Simulation summary

Formula, Space group, Case, Method, Remark, Top optical phonon [cm⁻¹], observed
GaAcBaO4, "I4mm, tetragonal", -, MACE-MPA-0 (machine-learned potential), without LO-TO splitting, 504, -
Al3InPAs3, "Pmm2, orthorhombic", -, r2SCAN, without LO-TO splitting, 420, -
PdF2-type MgF2, -, at p = 4 GPa, r2SCAN, without LO-TO splitting, 497, MgF2 (P42/mnm) at ambient pressure: highest zone-centre phonon 515 cm⁻¹ (polarized Raman scattering at room temperature)
GaRb4Br5, "I4, tetragonal", -, r2SCAN, without LO-TO splitting, 128, -
BiSO3F, P21/m, -, SevenNet-l3i5 (machine-learned potential), without LO-TO splitting, 873, -
AlHg2AgTe4, "I-42m, tetragonal", -, PET-OMat-S (machine-learned potential), without LO-TO splitting, 284, -
1T-TaSe2, "P-3m1, trigonal", -, rev-vdW-DF2, without LO-TO splitting, 262, -
Pb5Si2C, "Cmm2, orthorhombic", -, r2SCAN, without LO-TO splitting, 927, -